Calculated properties

ordered BaSe0.8Te0.2 (space group No. 71)
functional: DFT (PBEsol)
bulk modulus: 38 GPa

ordered ZnS0.2Te0.8 (space group No. 160)
functional: DFT (PBEsol)
remark: without LO-TO splitting
top optical phonon: 304 cm⁻¹

MgScIrPt (space group No. 216)
functional: HSE06 hybrid DFT
mean Fermi velocity: 5.097 10⁵ m/s

half-Heusler ZrCoAs
functional: HSE06 hybrid DFT
volume: 16.0 Å³ per atom

CsK2Br3 (space group Immm)
functional: HSE06 hybrid DFT
remark: doubtful: it includes the strain energy of another functional's geometry
energy of formation: -1.93 eV per atom

ordered AlP0.5As0.5 (space group No. 115)
functional: r2SCAN0
calculated smallest direct gap: 3.041 eV

ilmenite-type LiNbO3, (11-20) in-plane biaxial strain of +2%
functional: r2SCAN meta-GGA
volume: 11.5 Å³ per atom
experimental value: unstrained LiNbO3 (R-3): volume 11.26 Å³/atom (diffraction)

Cu2ZnGeSe2STe (space group No. 1)
functional: HSE06 hybrid DFT
calculated band gap: 0.78 eV

Ga4BAs5 (space group No. 160)
functional: r2SCAN-L
remark: doubtful: it includes the strain energy of another functional's geometry
energy of formation: -0.23 eV per atom

HgZn2CdTe4 (space group Pm)
functional: HSE06 hybrid DFT
energy of formation: -0.52 eV per atom

SrMoF6 (space group No. 87), [110] axis strained uniaxially by -1%
functional: DFT (PBEsol)
net moment: 0.25 μB per atom

MgIn3O (space group Pm-3m)
functional: DFT (PBEsol)
density of states within about 0.2 eV of the Fermi level: 0.437 states/eV per atom
elastic constant C11: 42.62 GPa
elastic constant C12: 55.89 GPa
elastic constant C44: -6.29 GPa

LiGaSe2 (space group No. 115)
functional: LMBJ
remark: doubtful
hole mass (harmonic mean over directions): 0.708 m_e

SnPtS2Se2 (space group No. 12)
functional: HSE06+D3(BJ)
calculated smallest direct gap: 1.686 eV
hole mass (harmonic mean over directions): 0.341 m_e
shear modulus (Hill average): 29.02 GPa
Young's modulus (Hill average): 72.09 GPa
Poisson's ratio (Hill average): 0.242

Ta2O5 (space group No. 65), (001) in-plane biaxial strain of +1%
functional: B3PW91
calculated smallest direct gap: 4.465 eV
experimental value: unstrained Ta2O5 (Amm2): band gap 4.0 eV (powder, diffuse reflectance)

ordered GeS0.5Se0.25Te0.25 (space group No. 8)
functional: r2SCAN meta-GGA
remark: doubtful: it relaxed to a cell whose proportions differ from the given one's by over 8%
shear modulus (Hill average): 18.99 GPa
Young's modulus (Hill average): 47.01 GPa
Poisson's ratio (Hill average): 0.237
longitudinal speed of sound in a polycrystal: 3.362 km/s
transverse speed of sound in a polycrystal: 1.973 km/s

ZrO2 (space group P42/nmc), +3% shear strain between [100] and [001]
functional: r2SCAN meta-GGA
remark: without LO-TO splitting
top optical phonon: 649 cm⁻¹
experimental value: unstrained ZrO2 (tetragonal, P42/nmc): highest zone-centre phonon 648 cm⁻¹ (powder, Raman spectroscopy)

MoAu6Al (space group No. 123)
functional: EAM (force field)
remark: not the ground state
lowest optical phonon at the zone centre (negative if imaginary): 54.89 cm⁻¹

ordered Ta0.5Nb0.5W (space group No. 44)
functional: r2SCAN meta-GGA
volume: 16.8 Å³ per atom

CaScS2 (space group P4/mmm)
functional: HSE12s
calculated band gap: 0.00 eV

RbMgH2F (space group No. 123)
functional: r2SCAN-L
energy of formation: -1.35 eV per atom

SiGeN2O (space group No. 1), (001) plane strained biaxially by +1.5%, remaining dimensions unchanged
functional: DFT-LDA
calculated band gap: 3.34 eV

FrPtF6 (space group No. 166), (0001) plane strained biaxially by +2%, remaining dimensions unchanged
functional: DFT (PBEsol)
density of states within about 0.2 eV of the Fermi level: 1.735 states/eV per atom
energy relative to the unstrained cell: 1.271 meV/atom
mean in-plane stress, positive in tension: 0.341 GPa

Pt2Pd3 (space group No. 139), (110) in-plane biaxial strain of +0.5%
functional: HSE06 hybrid DFT
calculated band gap: 0.00 eV

Zr5Co (space group P4/mmm), +4.5% shear strain between [100] and [001]
functional: HSEsol
density of states within about 0.2 eV of the Fermi level: 0.785 states/eV per atom
energy relative to the unstrained cell: 6.697 meV/atom
shear stress: 2.425 GPa

Ag2InSn (space group No. 38)
functional: optB88-vdW
density of states within about 0.2 eV of the Fermi level: 0.326 states/eV per atom
mean Fermi velocity: 9.742 10⁵ m/s

ScCuSe2 (space group No. 166)
functional: HSE06 hybrid DFT
density: 4.365 g/cm³
mean distance to the nearest neighbour: 2.377 Å
lattice constant a: 3.972 Å
lattice constant c: 22.26 Å
mean distance from the Se site to its first shell of neighbours: 2.266 Å
experimental value: ScCuSe2 (trigonal, P-3): density 5.39 g/cm³ (X-ray)

In4Ga3N2As5 (space group R3m)
functional: r2SCAN meta-GGA
density: 5.626 g/cm³
mean distance to the nearest neighbour: 2.366 Å
lattice constant a: 3.976 Å
lattice constant c: 69.27 Å
mean distance from the N site to its 4 nearest neighbours: 2.295 Å

CdAg2TiS4 (space group I-4)
functional: RPA@r2SCAN
energy of formation: -0.78 eV per atom

Y2SiS (space group No. 123), at the lattice parameters of Y2SiSe
functional: DFT-LDA
lowest optical phonon at the zone centre (negative if imaginary): 109.5 cm⁻¹

Ca2RhCuGa (space group No. 44)
functional: HISS
volume: 21.1 Å³ per atom

CaLaAl2Si2 (space group No. 164)
functional: DFT (PBEsol)
density of states within about 0.2 eV of the Fermi level: 0.442 states/eV per atom
shear modulus (Hill average): 49.43 GPa
Young's modulus (Hill average): 119.4 GPa
elastic constant C11: 166.4 GPa
elastic constant C12: 56.52 GPa
elastic constant C13: 35.57 GPa